[GGA-PBEsol] tetragonal Bi (P4/nmm), 1 GPa: volume = 32.6 Å3/atom; vs experiment: Bi (R-3m) at ambient pressure: volume 35.39 Å³/atom (diffraction)
[PBE+D4] orthorhombic In2Ga2SeTe3 (Fmm2), 4.5 GPa: volume = 24.9 Å3/atom
[GGA-PBEsol] monoclinic ordered Ga0.5Al0.5N (Pm): conduction-band effective mass = 0.29 m_0
[GW (G₀W₀@PBE)] orthorhombic Li3PS2Se2 (Fmm2), under uniaxial strain of -4.5% in the [001] direction: calculated direct band gap = 3.159 eV